Relaxed structures from a DFT study of N on O's site in WO3 (P21/c)

They can include metastable forms and reference structures, such as a clean host or a free molecule. Learned potentials proposed many of the starting structures, and made any amorphous part.

A periodic cell (NO47W16, charge +7), relaxed in HSE06 with forces of up to 0.35 eV/Å left:
64
Lattice="0 -10.3897 0 10.5708 0 0.0118 5.0934 -5.1948 7.7434" pbc="T T T"
O 9.371 -1.519 0.054
O 3.947 -1.391 0.068
O 6.439 -3.239 0.237
W 1.148 -8.628 1.437
O 7.712 -5.234 1.518
O 8.012 -10.414 1.64
O 5.226 -10.302 1.642
W 6.675 -9.182 1.562
W 1.346 -4.017 1.581
O 11.126 -10.232 1.701
O 2.461 -5.482 1.705
O 5.021 -5.078 1.728
O 10.387 -5.035 1.725
O 8.008 -7.789 2.025
O 5.392 -7.679 2.027
O 2.792 -2.679 1.977
O 10.717 -2.475 2.028
O 2.785 -8.285 2.137
W 6.444 -4.095 2.053
W 9.201 -1.5 2.115
W 4.116 -1.432 2.13
W 3.919 -6.696 2.179
W 9.095 -6.368 2.21
O 10.622 -7.546 2.31
O 8.02 -2.753 2.297
O 5.471 -2.467 2.534
O 3.69 -11.154 3.673
O 6.62 -9.309 3.729
O 11.934 -11.64 3.776
O 9.396 -11.296 3.793
O 6.537 -4.404 3.842
O 11.876 -4.143 3.769
N 11.365 -10.739 3.884
O 3.874 -6.391 3.871
O 8.954 -6.037 3.888
O 5.043 -12.875 5.285
O 7.772 -12.887 5.366
W 6.614 -9.143 5.44
W 6.379 -14.004 5.537
W 11.868 -3.975 5.483
O 10.45 -12.991 5.561
O 13.071 -12.908 5.575
O 5.179 -7.809 5.621
O 7.786 -7.689 5.614
O 10.37 -7.739 5.566
O 13.034 -7.752 5.732
O 5.139 -10.334 5.79
O 7.856 -10.391 5.87
O 10.446 -5.192 5.89
O 13.119 -5.239 5.909
W 9.238 -11.732 6.03
W 14.29 -11.494 5.991
O 12.959 -10.204 5.99
O 5.162 -5.099 6
O 10.486 -10.322 6.146
W 4.017 -6.5 6.06
W 8.948 -6.279 6.086
O 7.725 -5.001 6.133
W 11.624 -8.782 6.276
O 6.287 -13.538 7.445
O 11.772 -14.054 7.606
O 6.48 -8.954 7.623
O 9.026 -12.071 7.699
O 14.437 -11.837 7.658

A periodic cell (NO47W16, charge +7), relaxed in HSE06 with forces of up to 0.31 eV/Å left:
64
Lattice="0 -10.3897 0 10.5708 0 0.0118 5.0934 -5.1948 7.7434" pbc="T T T"
O 9.333 -1.539 0.057
O 3.974 -1.396 0.057
O 6.463 -3.255 0.233
W 1.202 -8.613 1.448
O 7.724 -5.237 1.541
O 5.222 -10.294 1.64
W 6.661 -9.172 1.564
W 1.333 -4 1.572
O 8.009 -10.405 1.658
O 11.239 -10.231 1.718
O 2.469 -5.46 1.663
O 5.032 -5.054 1.678
O 10.392 -5.039 1.754
O 8.012 -7.793 2.015
O 5.404 -7.65 2.021
O 2.779 -2.675 1.955
O 10.695 -2.466 2.043
W 6.46 -4.089 2.059
W 9.179 -1.489 2.142
W 4.113 -1.433 2.114
O 2.808 -8.237 2.187
W 3.941 -6.644 2.178
W 9.107 -6.387 2.211
O 10.624 -7.571 2.304
O 8.002 -2.749 2.329
O 5.463 -2.47 2.526
O 3.685 -11.159 3.658
O 6.575 -9.257 3.728
O 11.95 -11.685 3.789
O 9.383 -11.285 3.808
O 11.908 -4.135 3.777
N 11.433 -10.756 3.903
O 3.915 -6.284 3.858
O 8.961 -6.08 3.896
O 6.518 -4.416 3.852
O 5.02 -12.943 5.29
O 7.716 -12.801 5.336
W 6.478 -9.007 5.425
W 6.375 -14.01 5.549
O 10.444 -13.01 5.539
O 5.041 -7.836 5.54
W 11.894 -3.976 5.492
O 13.067 -12.9 5.599
O 13.022 -7.809 5.569
O 7.804 -7.747 5.638
O 10.457 -7.739 5.556
O 5.236 -10.429 5.783
O 7.836 -10.359 5.935
O 13.074 -5.317 5.908
O 10.438 -5.164 5.882
W 9.224 -11.828 6.021
W 14.305 -11.492 5.991
O 13.017 -10.157 5.974
W 14.563 -6.414 6.096
W 8.983 -6.262 6.07
O 5.198 -5.115 6.083
O 7.759 -4.999 6.108
O 10.405 -10.338 6.207
W 11.554 -8.892 6.287
O 6.345 -13.53 7.448
O 11.778 -14.056 7.606
O 6.399 -8.908 7.619
O 9.008 -12.156 7.69
O 14.441 -11.823 7.663

A periodic cell (NO47W16, charge +1), relaxed in HSE06 with forces of up to 0.12 eV/Å left:
64
Lattice="0 -10.3897 0 10.5708 0 0.0118 5.0934 -5.1948 7.7434" pbc="T T T"
O 9.223 -6.754 0.034
O 3.875 -6.781 0.09
O 3.919 -1.539 0.056
O 9.237 -1.478 0.077
O 5.029 -4.964 1.621
W 6.569 -3.993 1.59
O 2.534 -10.479 1.738
O 5.184 -10.234 1.692
W 6.574 -9.11 1.684
W 1.49 -9.031 1.673
O 7.726 -5.342 1.708
O 10.314 -4.933 1.68
W 1.231 -3.921 1.664
O 7.964 -10.424 1.803
O 2.437 -5.312 1.8
O 10.794 -7.526 2.05
O 5.46 -7.563 2.081
O 8.069 -2.805 2.13
O 5.503 -2.406 2.063
O 10.762 -2.265 2.056
W 3.986 -11.807 2.174
O 2.821 -7.918 2.212
O 8.077 -7.905 2.19
W 9.271 -6.562 2.186
W 3.987 -6.448 2.179
O 2.78 -2.738 2.167
W 9.139 -11.819 2.262
O 10.669 -9.967 2.708
N 11.38 -9.513 3.767
O 6.464 -9.355 3.818
O 6.453 -4.172 3.763
O 11.67 -4.116 3.812
O 3.976 -11.437 3.872
O 3.963 -6.182 3.885
O 9.247 -6.206 3.888
O 9.093 -11.599 3.979
O 12.903 -7.728 5.441
W 11.684 -9.067 5.493
W 6.444 -9.007 5.529
W 6.428 -3.866 5.479
W 11.719 -3.813 5.529
O 4.924 -13.212 5.601
O 7.58 -12.891 5.641
O 12.918 -12.886 5.555
O 4.905 -8.011 5.646
O 7.6 -7.651 5.557
O 10.211 -13.193 5.713
O 10.169 -7.982 5.69
O 13.166 -10.331 5.901
O 7.855 -5.106 5.947
O 13.128 -5.143 5.939
O 5.302 -10.571 6.035
O 7.875 -10.284 5.988
O 5.254 -5.395 5.986
W 9.073 -11.644 6.121
W 14.419 -11.624 6.064
O 10.531 -10.59 6.086
W 14.376 -6.452 6.083
W 9.132 -6.434 6.08
O 10.563 -5.355 6.061
O 11.746 -8.835 7.629
O 6.32 -14.122 7.714
O 11.793 -14.027 7.723
O 6.453 -8.811 7.704

A periodic cell (NO47W16, charge +7), relaxed in DD-RSH-CAM with forces of up to 0.49 eV/Å left:
64
Lattice="0 -10.3897 0 10.5708 0 0.0118 5.0934 -5.1948 7.7434" pbc="T T T"
O 9.341 -1.416 0.054
O 3.963 -1.31 0.071
O 6.406 -3.316 0.241
W 1.154 -8.629 1.429
W 6.681 -9.19 1.575
O 7.769 -5.194 1.556
W 1.335 -4.019 1.593
O 5.3 -10.357 1.707
O 8.058 -10.362 1.717
O 11.289 -10.251 1.726
O 2.505 -5.425 1.792
O 5.079 -5.118 1.76
O 10.428 -5.088 1.797
O 5.355 -7.713 1.945
O 2.76 -2.649 1.919
O 7.971 -7.746 1.961
O 10.671 -2.499 1.964
O 2.761 -8.215 2.095
W 6.467 -4.104 2.087
W 9.175 -1.505 2.12
W 4.108 -1.449 2.105
W 3.943 -6.677 2.183
W 9.093 -6.383 2.227
O 10.555 -7.629 2.29
O 7.959 -2.715 2.254
O 5.413 -2.53 2.512
O 3.661 -11.187 3.633
O 6.614 -9.171 3.748
O 11.969 -11.767 3.777
O 9.384 -11.382 3.784
O 11.854 -4.04 3.795
N 11.5 -10.833 3.882
O 3.929 -6.467 3.873
O 8.935 -6.108 3.898
O 6.564 -4.376 3.858
O 5.029 -12.877 5.284
O 7.747 -12.874 5.394
W 6.62 -9.112 5.45
W 11.846 -3.969 5.501
W 6.367 -13.98 5.551
O 10.444 -12.97 5.631
O 13.055 -12.898 5.639
O 10.401 -7.704 5.622
O 5.131 -10.326 5.721
O 5.156 -7.818 5.717
O 7.78 -7.669 5.702
O 7.853 -10.368 5.785
O 13.039 -7.776 5.765
O 13.094 -5.277 5.819
O 10.428 -5.176 5.833
O 12.967 -10.176 5.906
W 9.215 -11.719 6.01
W 14.309 -11.479 5.966
O 5.154 -5.1 5.962
O 10.48 -10.307 6.082
W 4.022 -6.478 6.07
W 8.925 -6.249 6.093
O 7.726 -4.981 6.121
W 11.587 -8.81 6.288
O 6.252 -13.567 7.431
O 11.786 -14.157 7.617
O 14.463 -11.757 7.626
O 6.47 -9.057 7.641
O 8.983 -11.974 7.676

A periodic cell (NO47W16, charge +7), relaxed in DD-RSH-CAM with forces of up to 0.20 eV/Å left:
64
Lattice="0 -10.3897 0 10.5708 0 0.0118 5.0934 -5.1948 7.7434" pbc="T T T"
O 9.331 -1.435 0.051
O 3.937 -1.308 0.1
O 6.433 -3.323 0.239
W 1.187 -8.623 1.429
W 6.685 -9.179 1.567
O 7.777 -5.201 1.579
W 1.344 -4.011 1.606
O 8.04 -10.365 1.706
O 5.285 -10.327 1.702
O 11.341 -10.249 1.743
O 5.082 -5.105 1.705
O 2.514 -5.405 1.797
O 10.44 -5.1 1.792
O 5.376 -7.696 1.935
O 7.981 -7.757 1.958
O 2.759 -2.629 1.953
O 10.667 -2.503 1.977
O 2.779 -8.188 2.123
W 6.476 -4.104 2.068
W 9.173 -1.509 2.108
W 4.104 -1.437 2.122
W 3.965 -6.655 2.175
W 9.108 -6.394 2.226
O 10.564 -7.639 2.276
O 7.955 -2.716 2.263
O 5.413 -2.509 2.485
O 3.676 -11.205 3.689
O 6.609 -9.178 3.736
O 11.931 -11.77 3.806
O 9.387 -11.368 3.77
O 6.52 -4.367 3.847
O 11.892 -4.016 3.835
N 11.473 -10.832 3.907
O 3.982 -6.406 3.858
O 8.942 -6.124 3.896
O 5.022 -12.849 5.266
O 7.725 -12.874 5.364
W 6.654 -9.106 5.44
W 6.325 -13.959 5.542
W 11.785 -4.124 5.549
O 10.416 -13.005 5.647
O 13.026 -7.791 5.608
O 10.432 -7.735 5.629
O 13.062 -12.924 5.667
O 5.153 -7.796 5.709
O 7.785 -7.661 5.681
O 5.19 -10.299 5.795
O 7.863 -10.348 5.778
O 13.058 -5.345 5.821
O 10.393 -5.219 5.813
W 14.356 -11.347 5.927
O 13.009 -10.121 5.879
W 9.19 -11.792 6.012
O 5.159 -5.06 5.996
O 10.46 -10.361 6.138
W 4.065 -6.456 6.066
W 8.873 -6.267 6.115
O 7.726 -4.98 6.12
W 11.522 -8.899 6.29
O 6.272 -13.553 7.436
O 11.817 -14.125 7.592
O 14.383 -11.766 7.578
O 8.94 -12.018 7.682
O 6.493 -9.015 7.66

A periodic cell (NO47W16, charge +6, net moment 1 μB), relaxed in DD-RSH-CAM with forces of up to 0.19 eV/Å left:
64
Lattice="0 -10.3897 0 10.5708 0 0.0118 5.0934 -5.1948 7.7434" pbc="T T T"
O 3.767 -6.689 0.042
O 9.308 -6.683 0.106
O 6.837 -3.555 0.119
O 3.946 -1.361 0.103
O 10.441 -10.334 1.354
W 1.224 -9.24 1.532
O 5.239 -5.117 1.593
W 9.132 -1.466 1.588
W 6.682 -9.065 1.691
W 1.245 -3.967 1.656
O 7.902 -10.407 1.81
O 10.507 -5.196 1.803
O 5.195 -10.215 1.856
O 2.655 -5.087 1.903
O 10.626 -2.457 1.941
O 5.303 -7.648 2.02
O 7.884 -5.217 1.983
W 6.562 -4.078 2.013
O 2.444 -10.415 2.071
O 7.967 -7.793 2.124
W 3.866 -6.612 2.053
O 2.624 -2.567 2.147
O 5.259 -2.521 2.125
O 2.629 -7.811 2.156
O 7.949 -2.595 2.235
W 4.096 -11.581 2.287
O 10.679 -7.885 2.275
W 9.352 -6.617 2.282
O 9.543 -11.21 3.811
O 6.506 -9.185 3.847
O 3.989 -6.206 3.882
O 6.31 -4.192 3.877
O 11.665 -3.969 3.861
O 3.995 -11.455 3.989
O 9.297 -6.365 3.966
N 10.459 -10.473 4.085
O 10.583 -10.376 5.32
O 12.949 -7.743 5.408
W 11.708 -14.093 5.55
O 7.59 -12.868 5.479
W 6.463 -8.922 5.544
O 10.296 -12.909 5.713
O 12.994 -12.893 5.673
O 4.99 -7.89 5.672
O 7.698 -7.644 5.714
W 3.783 -6.364 5.67
W 6.444 -4.046 5.652
O 5.035 -13.154 5.793
O 7.971 -10.261 5.841
O 7.848 -5.104 5.848
O 10.345 -7.974 5.867
O 13.117 -5.13 5.865
O 5.272 -10.483 6.018
O 13.056 -10.338 5.99
O 10.503 -5.233 6.022
W 8.827 -11.787 6.056
W 14.557 -11.696 6.141
W 11.94 -8.958 6.143
W 9.248 -6.492 6.148
O 5.216 -5.339 6.138
O 6.664 -14.028 7.635
O 14.068 -6.889 7.614
O 11.734 -14.058 7.738
O 6.456 -8.963 7.707

A periodic cell (NO47W16, charge +5), relaxed in DD-RSH-CAM with forces of up to 1.02 eV/Å left:
64
Lattice="0 -10.3897 0 10.5708 0 0.0118 5.0934 -5.1948 7.7434" pbc="T T T"
O 3.807 -6.726 0.038
O 9.297 -6.618 0.081
O 6.862 -3.542 0.113
O 3.954 -1.365 0.078
O 10.474 -10.323 1.381
W 1.24 -9.201 1.54
O 5.25 -5.091 1.602
W 9.11 -1.413 1.615
W 6.522 -9.11 1.688
W 1.246 -3.906 1.67
O 7.906 -10.394 1.825
O 5.178 -10.267 1.825
O 10.545 -5.16 1.827
O 2.648 -5.17 1.902
O 10.61 -2.45 1.939
O 5.355 -7.616 2.023
O 7.901 -5.188 1.983
W 6.556 -4.034 2.037
O 2.493 -10.342 2.062
O 8.007 -7.819 2.102
W 3.849 -6.565 2.088
O 2.668 -2.596 2.101
O 5.37 -2.492 2.118
O 2.678 -7.82 2.196
O 10.719 -7.832 2.236
W 3.946 -11.761 2.271
W 9.294 -6.619 2.275
O 7.983 -2.596 2.259
O 9.534 -11.223 3.818
O 6.509 -9.197 3.853
O 4.04 -6.211 3.913
O 6.321 -4.206 3.9
O 11.723 -3.961 3.875
O 3.951 -11.544 3.977
O 9.282 -6.377 3.968
N 10.429 -10.462 4.108
O 10.571 -10.391 5.326
O 12.959 -7.711 5.427
O 7.621 -12.879 5.472
W 11.733 -14.115 5.569
W 6.492 -8.936 5.551
O 10.316 -12.927 5.701
O 13.009 -12.899 5.711
O 5.012 -7.9 5.697
O 7.715 -7.656 5.696
W 3.818 -6.375 5.712
W 6.384 -3.978 5.674
O 5.038 -13.153 5.782
O 7.972 -10.279 5.864
O 13.036 -10.325 5.941
O 10.351 -7.974 5.85
O 7.87 -5.082 5.88
O 13.169 -5.117 5.872
O 5.256 -10.482 5.977
O 10.542 -5.252 5.991
W 8.856 -11.803 6.064
W 14.481 -11.616 6.119
W 11.899 -8.893 6.14
W 9.185 -6.407 6.12
O 5.261 -5.352 6.176
O 6.672 -13.985 7.634
O 14.072 -6.863 7.625
O 11.695 -14.094 7.725
O 6.476 -8.967 7.708

A periodic cell (NO47W16, charge +4, net moment 1 μB), relaxed in DD-RSH-CAM with forces of up to 0.24 eV/Å left:
64
Lattice="0 -10.3897 0 10.5708 0 0.0118 5.0934 -5.1948 7.7434" pbc="T T T"
O 9.463 -6.799 0.027
O 4.037 -6.643 0.022
O 9.332 -1.429 0.03
O 2.509 -10.409 1.553
W 6.607 -9.244 1.647
W 1.295 -9.125 1.581
O 7.783 -5.25 1.585
W 1.299 -4.076 1.658
O 7.846 -10.512 1.782
O 5.129 -10.298 1.803
O 2.629 -5.246 1.772
O 5.197 -5.057 1.836
O 10.493 -10.238 1.885
O 10.523 -5.335 1.887
W 6.444 -3.81 1.892
O 2.679 -2.642 1.919
O 8.076 -7.915 1.986
W 3.823 -11.689 2.144
O 2.643 -7.881 2.091
O 5.395 -7.689 2.054
O 7.998 -2.714 2.056
O 10.659 -2.553 2.058
W 9.285 -11.805 2.196
W 3.984 -6.625 2.194
W 8.969 -6.377 2.188
O 5.355 -2.448 2.209
O 10.832 -7.931 3.03
O 3.691 -11.463 3.826
O 6.538 -9.259 3.812
O 6.682 -4.167 3.81
O 11.849 -4.045 3.82
O 9.218 -11.545 3.892
O 3.944 -6.332 3.883
O 8.826 -6.143 3.883
N 10.845 -8.545 4.177
O 10.316 -7.941 5.214
O 5.043 -13.161 5.46
W 6.347 -9.117 5.513
W 11.639 -3.93 5.525
W 6.535 -3.822 5.536
O 10.336 -13.1 5.647
O 5.022 -7.928 5.633
O 7.714 -12.917 5.677
O 7.693 -7.729 5.741
O 12.979 -7.699 5.672
O 12.99 -12.894 5.762
O 5.234 -10.577 5.799
O 10.525 -5.375 5.765
O 7.895 -10.325 5.922
O 5.345 -5.305 5.946
O 13.207 -5.098 5.921
O 10.6 -10.45 5.953
O 13.211 -10.284 6.031
W 11.942 -9.081 6.022
W 8.962 -6.455 6.029
W 14.427 -11.854 6.068
W 9.159 -11.561 6.066
W 14.458 -6.354 6.069
O 7.867 -5.064 6.188
O 11.67 -14.216 7.685
O 6.196 -13.88 7.687
O 6.312 -9.07 7.699
O 11.604 -8.723 7.741
O 9.265 -6.776 7.689

A periodic cell (NO47W16, charge +3), relaxed in DD-RSH-CAM with forces of up to 0.55 eV/Å left:
64
Lattice="0 -10.3897 0 10.5708 0 0.0118 5.0934 -5.1948 7.7434" pbc="T T T"
O 9.358 -6.637 0.025
O 4.132 -1.477 0.035
O 9.294 -1.455 0.026
O 6.481 -3.573 0.104
O 2.496 -10.524 1.472
W 1.294 -9.246 1.543
W 6.604 -9.241 1.659
O 7.611 -5.317 1.676
W 1.285 -4.087 1.672
O 7.791 -10.569 1.793
O 10.437 -10.256 1.771
O 5.107 -10.223 1.836
O 2.564 -5.311 1.783
O 10.488 -5.346 1.886
O 5.048 -4.987 1.873
O 8.204 -7.98 1.962
O 2.674 -7.933 1.968
O 5.455 -7.618 2.01
W 6.356 -3.834 1.985
O 2.735 -2.709 1.979
O 10.68 -2.546 2.024
W 3.828 -11.712 2.147
O 8.027 -2.8 2.077
W 3.958 -6.664 2.156
W 8.909 -6.358 2.154
W 9.227 -1.481 2.155
O 5.412 -2.346 2.251
O 11.015 -8.217 3.184
O 9.224 -11.554 3.849
O 3.673 -11.411 3.824
O 6.579 -9.174 3.802
N 11.706 -9.01 3.762
O 6.59 -4.139 3.831
O 11.83 -4.038 3.811
O 3.894 -6.421 3.855
O 8.924 -6.241 3.873
O 5.007 -13.082 5.489
W 6.471 -8.99 5.514
W 11.762 -3.806 5.525
W 6.432 -14.124 5.599
O 7.686 -12.881 5.65
O 10.31 -13.119 5.652
O 12.988 -12.893 5.707
O 4.997 -7.94 5.652
O 10.264 -7.917 5.657
O 12.94 -7.709 5.708
O 5.248 -10.522 5.819
O 7.659 -7.677 5.768
O 10.528 -5.315 5.844
O 10.605 -10.488 5.859
O 7.898 -10.314 5.881
O 5.281 -5.296 5.931
O 13.167 -5.145 5.888
W 9.162 -11.582 6.024
O 13.125 -10.263 5.993
W 14.369 -11.551 6.065
W 11.682 -8.901 6.054
W 14.446 -6.397 6.057
W 9.082 -6.344 6.086
O 7.846 -5.057 6.095
O 6.241 -13.925 7.632
O 11.703 -14.198 7.698
O 9.142 -11.802 7.734
O 6.339 -9.064 7.715

A periodic cell (NO47W16, charge +2, net moment 1 μB), relaxed in DD-RSH-CAM with forces of up to 0.18 eV/Å left:
64
Lattice="0 -10.3897 0 10.5708 0 0.0118 5.0934 -5.1948 7.7434" pbc="T T T"
O 9.307 -6.585 0.049
O 9.294 -1.485 0.015
O 4.074 -1.436 0.056
O 2.49 -10.529 1.624
W 1.245 -9.247 1.586
O 10.417 -10.318 1.721
W 6.608 -9.242 1.676
W 1.315 -4.098 1.698
O 7.791 -10.57 1.795
O 2.572 -5.338 1.791
O 7.662 -5.326 1.802
W 6.374 -3.836 1.766
O 5.112 -10.224 1.865
O 2.789 -7.973 1.923
O 10.489 -5.319 1.912
O 5.077 -5.016 1.859
O 8.195 -7.985 1.984
O 8.017 -2.806 2.037
O 2.742 -2.73 2.011
O 5.516 -7.611 2.051
O 10.676 -2.565 2.054
O 5.415 -2.364 2.145
W 3.839 -11.719 2.175
W 3.985 -6.692 2.172
W 8.962 -6.395 2.217
W 9.234 -1.499 2.157
O 10.973 -8.051 2.935
N 11.637 -8.906 3.685
O 9.196 -11.57 3.848
O 6.594 -9.193 3.835
O 6.527 -4.052 3.833
O 11.848 -4.052 3.839
O 3.747 -11.471 3.865
O 3.882 -6.44 3.881
O 8.961 -6.274 3.937
W 6.481 -8.992 5.544
W 11.764 -3.806 5.548
W 6.416 -3.722 5.544
O 4.957 -13.077 5.559
O 10.289 -13.141 5.655
O 12.955 -12.872 5.736
O 7.666 -12.847 5.665
O 4.997 -7.947 5.662
O 10.233 -7.91 5.688
O 12.918 -7.678 5.733
O 10.585 -10.507 5.816
W 11.674 -8.918 5.76
O 7.645 -7.656 5.79
O 5.253 -10.514 5.865
O 7.9 -10.3 5.919
O 13.123 -10.255 5.886
O 5.288 -5.292 5.936
O 10.533 -5.321 5.88
O 13.181 -5.125 5.913
W 9.146 -11.602 6.032
W 14.379 -11.549 6.08
W 14.457 -6.392 6.054
W 9.063 -6.313 6.104
O 7.841 -5.024 6.067
O 11.692 -14.196 7.711
O 6.254 -13.923 7.672
O 9.184 -11.805 7.742
O 6.358 -9.055 7.74
O 11.573 -8.884 7.747

A periodic cell (NO47W16, charge +1, net moment 2 μB), relaxed in DD-RSH-CAM with forces of up to 0.21 eV/Å left:
64
Lattice="0 -10.3897 0 10.5708 0 0.0118 5.0934 -5.1948 7.7434" pbc="T T T"
O 3.942 -6.675 0.03
O 9.248 -6.67 0.028
O 6.628 -3.688 0.038
O 3.981 -1.497 0.016
O 9.238 -1.48 0.027
W 1.256 -9.217 1.612
O 2.501 -10.493 1.736
O 10.401 -10.263 1.726
W 6.532 -9.189 1.659
W 1.246 -3.994 1.657
O 7.796 -10.473 1.804
O 5.107 -10.265 1.757
O 2.507 -5.29 1.803
O 7.783 -5.286 1.845
O 5.11 -5.067 1.798
O 10.392 -5.079 1.77
W 6.53 -4.03 1.847
O 2.695 -7.932 2.105
O 7.997 -7.892 2.082
O 10.692 -7.674 2.079
O 5.375 -7.645 2.057
O 2.711 -2.706 2.079
O 7.994 -2.708 2.143
O 5.398 -2.455 2.1
O 10.672 -2.453 2.06
W 3.924 -11.797 2.187
W 9.196 -11.792 2.2
W 3.885 -6.623 2.199
W 9.238 -6.622 2.205
O 6.474 -9.27 3.831
N 11.778 -9.293 3.84
O 6.479 -4.097 3.843
O 11.756 -4.075 3.836
O 3.869 -11.482 3.882
O 9.227 -11.468 3.895
O 3.892 -6.324 3.903
O 9.203 -6.335 3.908
W 6.458 -8.982 5.531
W 11.736 -3.792 5.537
O 4.973 -13.129 5.629
O 7.659 -12.858 5.605
O 12.94 -12.868 5.646
O 7.666 -7.673 5.636
W 6.46 -3.767 5.582
O 10.253 -13.141 5.666
O 10.277 -7.965 5.675
O 4.983 -7.933 5.658
O 12.934 -7.672 5.678
O 7.875 -10.298 5.924
O 13.145 -10.287 5.921
W 11.75 -8.949 5.915
O 7.887 -5.079 5.932
O 13.175 -5.095 5.925
O 5.254 -10.519 5.956
O 10.567 -10.528 6.01
O 5.297 -5.316 5.991
O 10.563 -5.34 5.961
W 9.125 -11.587 6.073
W 14.413 -11.599 6.069
W 9.116 -6.381 6.061
W 14.436 -6.37 6.073
O 6.431 -14.047 7.64
O 11.695 -14.109 7.701
O 6.41 -8.92 7.698

A periodic cell (NO47W16, net moment 1 μB), relaxed in DD-RSH-CAM with forces of up to 0.31 eV/Å left:
64
Lattice="0 -10.3897 0 10.5708 0 0.0118 5.0934 -5.1948 7.7434" pbc="T T T"
O 3.988 -6.655 0.03
O 9.265 -6.708 0.048
O 6.579 -3.701 0.015
O 9.24 -1.484 0.043
O 3.964 -1.482 0.054
W 1.266 -9.191 1.64
O 2.51 -10.478 1.746
W 6.538 -9.179 1.675
W 1.249 -3.986 1.67
W 6.536 -4.002 1.716
O 7.795 -10.468 1.8
O 5.113 -10.251 1.77
O 10.403 -10.252 1.789
O 2.499 -5.281 1.8
O 7.789 -5.286 1.806
O 5.093 -5.062 1.8
O 10.387 -5.05 1.766
O 10.681 -7.633 2.048
O 2.708 -7.897 2.07
O 7.99 -7.893 2.114
O 5.384 -7.637 2.088
O 2.702 -2.696 2.108
O 7.99 -2.7 2.114
O 5.388 -2.447 2.116
O 10.67 -2.442 2.091
W 3.923 -11.788 2.206
W 9.198 -11.788 2.209
W 3.916 -6.59 2.208
W 9.219 -6.601 2.208
O 6.473 -9.281 3.845
N 11.81 -9.231 3.816
O 6.498 -4.1 3.848
O 11.757 -4.094 3.846
O 3.88 -11.468 3.905
O 9.17 -11.488 3.91
O 3.869 -6.321 3.914
O 9.208 -6.307 3.91
W 6.44 -8.98 5.544
W 11.733 -3.789 5.547
O 5.003 -13.141 5.646
O 7.686 -12.87 5.642
O 12.965 -12.898 5.649
W 11.737 -9.023 5.607
O 12.947 -7.716 5.639
W 6.481 -3.812 5.553
O 10.275 -13.129 5.664
O 4.965 -7.946 5.666
O 10.233 -7.939 5.729
O 7.649 -7.68 5.652
O 10.571 -10.531 5.917
O 7.866 -5.116 5.937
O 5.287 -10.532 5.987
O 7.884 -10.287 5.955
O 13.176 -10.321 6.005
O 5.264 -5.33 5.973
O 10.551 -5.319 5.998
O 13.145 -5.126 5.954
W 9.101 -11.595 6.066
W 14.426 -11.607 6.089
W 9.148 -6.42 6.091
W 14.412 -6.385 6.079
O 6.412 -14.084 7.663
O 11.698 -14.087 7.716
O 6.41 -8.894 7.71

A periodic cell (NO47W16, charge -1), relaxed in DD-RSH-CAM with forces of up to 0.37 eV/Å left:
64
Lattice="0 -10.3897 0 10.5708 0 0.0118 5.0934 -5.1948 7.7434" pbc="T T T"
O 3.972 -6.685 0.04
O 9.245 -6.697 0.045
O 6.599 -3.673 0.025
O 3.976 -1.501 0.056
O 9.25 -1.502 0.062
O 10.379 -10.255 1.741
W 1.251 -9.195 1.678
W 6.538 -9.177 1.677
W 1.254 -3.985 1.668
W 6.539 -3.989 1.703
O 2.506 -10.484 1.765
O 7.784 -10.473 1.798
O 5.106 -10.246 1.761
O 2.501 -5.272 1.789
O 7.796 -5.285 1.804
O 5.097 -5.059 1.769
O 10.39 -5.046 1.758
O 2.723 -7.886 2.055
O 7.994 -7.898 2.117
O 5.402 -7.637 2.094
O 10.675 -7.622 2.05
O 2.707 -2.698 2.11
O 7.997 -2.697 2.139
O 5.393 -2.441 2.125
O 10.682 -2.441 2.105
W 3.925 -11.785 2.199
W 9.208 -11.783 2.207
W 3.924 -6.588 2.197
W 9.211 -6.59 2.203
O 6.477 -9.297 3.837
N 11.776 -9.249 3.8
O 11.764 -4.104 3.844
O 3.891 -11.47 3.898
O 9.185 -11.469 3.906
O 3.886 -6.292 3.895
O 9.2 -6.284 3.901
O 6.482 -4.117 3.862
W 6.45 -8.989 5.539
W 11.748 -9.023 5.475
W 11.739 -3.798 5.546
O 7.682 -12.903 5.643
O 12.959 -12.889 5.638
O 7.665 -7.696 5.642
W 6.462 -3.837 5.572
O 4.996 -13.137 5.657
O 10.277 -13.132 5.659
O 4.992 -7.946 5.659
O 10.235 -7.922 5.68
O 12.984 -7.661 5.667
O 5.277 -10.527 5.989
O 10.538 -10.531 5.975
O 7.861 -10.311 5.955
O 13.173 -10.324 5.955
O 5.242 -5.342 5.969
O 10.557 -5.315 5.999
O 7.869 -5.143 5.95
O 13.15 -5.092 5.979
W 9.116 -11.598 6.076
W 14.418 -11.603 6.082
W 9.16 -6.436 6.086
W 14.366 -6.427 6.092
O 6.414 -14.087 7.689
O 11.697 -14.074 7.717
O 6.414 -8.884 7.708
